MACE-MPA-0 (machine-learned potential) predicts that orthorhombic MgHgZnTe₃ [No. 44] has a formation energy of -0.51 eV per atom.
LDA predicts that SnGe2Si3N8 [Pm] has a formation energy of -0.87 eV per atom.
PBE predicts that orthorhombic PtPdSi₂ [No. 26] has a formation energy of -0.59 eV per atom.
PBEsol+D3 predicts that zinc-blende ZnS [No. 216] has a formation energy of -0.81 eV per atom. In the lab, it shows a formation enthalpy of -206.1 kJ/mol.
revPBE gives orthorhombic CdZn₂O₃ [No. 44] (remark: doubtful: it includes the strain energy of another functional's geometry) a formation energy of -1.16 eV per atom.
PET-OMat-S (machine-learned potential) predicts that MgCdZn3S5 [R3m] has a formation energy of -0.88 eV per atom.
r2SCAN gives rhombohedral ordered Sn₀.₃₇₅Si₀.₅Ge₀.₁₂₅ [No. 146] a formation energy of 0.32 eV per atom.
rev-vdW-DF2 gives monoclinic NbMo₂ReS₈ [No. 6] (remark: doubtful: it includes the strain energy of another functional's geometry) a formation energy of -1.09 eV per atom.
SCAN predicts that rhombohedral HgZrS₃ [No. 167] has a formation energy of -1.05 eV per atom.
PET-OMAD-S+D3(BJ) (machine-learned potential) gives trigonal ordered MgI₁.₇₅Br₀.₂₅ [No. 156] a formation energy of -1.46 eV per atom.
PET-OMat-S (machine-learned potential) gives tetragonal SiSe₂ [No. 122] a formation energy of -0.42 eV per atom. As measured, SiSe2 (phase not stated) has a formation enthalpy of -177.6 kJ/mol (single crystal, 298.15 K, fluorine combustion calorimetry).
PET-MAD-S 1.6+D3(BJ) (machine-learned potential) gives triclinic AlInGa₆P₄As₄ [No. 1] a formation energy of -0.48 eV per atom.